Calculated properties

- MoGe₂ (P6₂22, no. 180): HISS V/N 14.6 Å3/atom; vs experimental value: MoGe2 (Pnma): volume = 15.65 Å³/atom (diffraction)
- antiperovskite Gd₃AlC, under biaxial strain of -1.2% in the (001) plane: PBEsol+U V/N 23.1 Å3/atom
- RhIn₂ (I4/mcm, no. 140): DFT-PBEsol V/N 19.5 Å3/atom
- Mo₄C₃Si (Pmm2, no. 25): MS-PBEl V/N 11.5 Å3/atom
- Au₅Sn (R32, no. 155), -0.75% [0001] uniaxial strain: DFT-PBEsol V/N 17.8 Å3/atom; vs experimental value: unstrained Au5Sn (R32): volume = 17.88 Å³/atom (diffraction)
- D022 VNi₃: DFT-HSE06 V/N 10.8 Å3/atom; vs experimental value: volume = 11.31 Å³/atom (diffraction)
- HfTeSe (C2/m, no. 12), under biaxial strain of -1.5% in the (100) plane: r2SCAN+D3(BJ) V/N 27.6 Å3/atom
- AuSbSe₂ (R3̄m, no. 166): DFT-HSE06 V/N 30.5 Å3/atom